Computed values

Within r2SCAN meta-GGA, the (100) facet of Ta3W2Mo (space group P2/m) (d_slab = 11.2 Å) is found to have an average nearest-neighbor distance of 2.652 Å, a slab thickness between the outermost nuclei of 9.985 Å and a minimum nearest-neighbour distance of 2.481 Å.
CuInTe2 (space group Pmn2_1) was studied in DFT (PBEsol), where its cell volume per atom equals 30 Å³ per atom. When CuInTe2 (I-42d) is measured, the volume is 29.33 Å³/atom (diffraction).
Within DFT (PBEsol), La3Au2Si4 (space group C2/m) (remark: without LO-TO splitting) is found to have a top zone-centre optical mode of 398 cm⁻¹.
Within r2SCAN meta-GGA, Ti8N4O (space group P-4m2) is found to have a DOS near EF (about ±0.4 eV) of 0.585 states/eV per atom.
Within r²SCAN+D4, neutral O_i in KTl (space group Cmce) (Tl-rich limit, 24-atom supercell) is found to have an E_form of -2.5 eV.
A freestanding sheet of Au2SbF8 (space group C2/m) (2-layer stack) was studied in rev-vdW-DF2, where its average nearest-neighbor distance equals 1.928 Å, its thickness between the outermost atoms equals 6.780 Å and its mean spacing of neighbouring layers equals 4.381 Å.
Within DFT (PBEsol), neutral V_Sn in Ti5Sn2 (space group C2/m) (28 atoms per supercell) is found to have a DOS near EF (about ±0.4 eV) of 1.206 states/eV per atom.
orthorhombic SnS (space group Pnma) was studied in rev-vdW-DF2 (remark: doubtful), where its electron effective mass m* equals 0.18 m0. In the lab, it shows an electron mass of 0.45 m_e (orthorhombic, density-of-states).
A neutral Y-on-Fe antisite in Y3Fe4Si4 (space group I-43m) (33-atom cell) was studied in r2SCAN meta-GGA, where its DOS near EF (about ±0.4 eV) equals 0.609 states/eV per atom.
Ru substituting for Ir (site 1 of 3) in La2Ir4InGa3 (space group P-4m2) (5% Ru) was studied in r2SCAN meta-GGA, where its a-axis lattice constant equals 4.342 Å, its c equals 10.43 Å, its mean distance between the dopant and its 4 nearest neighbours equals 2.478 Å and its lattice volume change on a per-atom basis equals 0.085 %.
Ge_Bi in NaMnBi (space group P4/nmm) (sublattice concentration 1/8) was studied in HSE06 hybrid DFT, where its calculated widest DOS gap near the Fermi level EF equals 0.536 eV and its calculated occupied-unoccupied gap equals 0.000 eV.
Y4ZnC2Bi (space group P-6m2) was studied in DFT-LDA (remark: doubtful: it includes the strain energy of another functional's geometry), where its formation enthalpy equals -0.4 eV atom⁻¹.
Within r2SCAN meta-GGA, Pb_Ag in Mg13Ag2 (space group P-1) (sublattice concentration 1/6) is found to have an energy of substitution of 0.4 eV.
Within SevenNet-0 (machine-learned potential), the (100) facet of YZrBi (space group I4/mmm) (d_slab = 8.5 Å) is found to have a surface energy of 0.8 J/m2.
Within DFT (PBEsol), the (0001) facet of hexagonal HoH3O3 (d_slab = 3.5 Å) is found to have a work function φ of 3.5 eV.
The (100) surface of UNi2P2 (space group I4/mmm) (7.4 Å film) was studied in PBEsol+SOC, where its net magnetic moment μ equals 0.4 μ_B/atom.
Within TPSS, Co_Cu in Cu (12.5% Co-doped) is found to have a DOS near EF (about ±0.4 eV) of 0.513 states/eV per atom, a spin polarization around the Fermi energy of -39.89 %, a total magnetization of the cell of 1.291 μB and a largest local spin magnetic moment μ_spin of 1.426 μB.
Within DFT (PBEsol), Pb_Cd in chalcopyrite CdSnP2 (space group I-42d) (sublattice concentration 1/8) is found to have an energy of substitution of 1.6 eV.
The (100) facet of Ru5Ir4 (space group I4/mmm) (d_slab = 16.1 Å) was studied in r2SCAN meta-GGA, where its calculated VBM–CBM gap equals 0.0 eV.
A neutral Mo vacancy (next to 6 Se) in TaMo3Se7Te (space group Cm) (24-atom cell) was studied in r²SCAN+rVV10, where its DOS near EF (about ±0.4 eV) equals 0.294 states/eV per atom.
Within MGGAC, Si_Al in MgLa2Al (space group P4/mmm) (sublattice concentration 1/8) is found to have a DOS near EF (about ±0.4 eV) of 0.662 states/eV per atom.
Within DFT-LDA, the (010) facet of TiTaNi2Si2 (space group Amm2) (d_slab = 7.9 Å) is found to have a DOS near EF (about ±0.2 eV) of 0.797 states/eV per atom.
LaGe5 (space group Immm) was studied in DFT-LDA, where its DOS near EF (about ±0.4 eV) equals 0.406 states/eV per atom.
The (010) surface of AgInSTe (space group Cc) (8.6 Å film) was studied in MS1 (remark: doubtful: it includes the strain energy of another functional's geometry), where its surface energy equals 0.3 J/m2.
FePd5 (space group Cmmm) was studied in DFT (PBEsol), where its a-axis lattice constant equals 3.829 Å, its unit cell dimension b equals 11.45 Å, its c equals 3.883 Å, its calculated density equals 11.47 g/cm3, its average nearest-neighbor distance equals 2.673 Å and its minimum nearest-neighbour distance equals 2.666 Å.
Within PET-OMat-S (machine-learned potential), Sc3RhCo2Ge3 (space group Amm2) is found to have a formation enthalpy of -0.8 eV atom⁻¹.
Within HSE06 hybrid DFT, Ta3Ni4 (space group I4/mmm) is found to have a calculated VBM–CBM gap of 0.0 eV.
K2TeIBr3 (space group Fmm2) was studied in HSE06 hybrid DFT, where its formation enthalpy equals -1.2 eV atom⁻¹.
The (001) surface of Ru5AuGa6 (space group Immm) (6.4 Å film) was studied in r²SCAN+rVV10+SOC (remark: doubtful: it includes the strain energy of another functional's geometry), where its surface energy equals 2.2 J/m2.
A thin (010)-oriented layer of ScZrZn3 (~13 Å thick, indexed on the ordered crystal's axes, outermost Sc replaced by Mg) was studied in DFT (PBEsol), where its DOS near EF (about ±0.2 eV) equals 0.621 states/eV per atom.
Within PET-OMAD-S (machine-learned potential), the (001) facet of AuCu (space group I4_1/amd) (d_slab = 12.0 Å) is found to have a surface energy of 1.4 J/m2.
Within DFT (PBEsol), neutral V_Mo in ordered W0.25Mo0.75 (space group Pm-3n) (W-rich limit, 32-atom supercell) is found to have an E_form of 3.7 eV.